Simulation summary

Q: What does DFT-PBE give for the hafnium zirconium titanium oxide HfZr2TiO8 [P-42m, tetragonal] ((001)-plane biaxial strain: +0.75%)?
A: The calculated energy band gap is 3.31 eV.

Q: What does DFT (LDA) give for In3Ga3WO12 [R3]?
A: The direction-averaged hole mass mh (harmonic mean) is 4.243 mₑ.

Q: What does PBE+D3 give for rutile magnesium fluoride ((001)-plane biaxial strain: -1.2%)?
A: The mean atomic volume is 11.2 Å^3/atom.
As measured, unstrained MgF2 (P42/mnm) has a volume of 10.88 Å³/atom (diffraction).

Q: What does DFT-PBEsol give for the Al-Ni-Ag compound Al2NiAg [R3m, rhombohedral]?
A: The formation energy per atom is -0.08 eV atom⁻¹.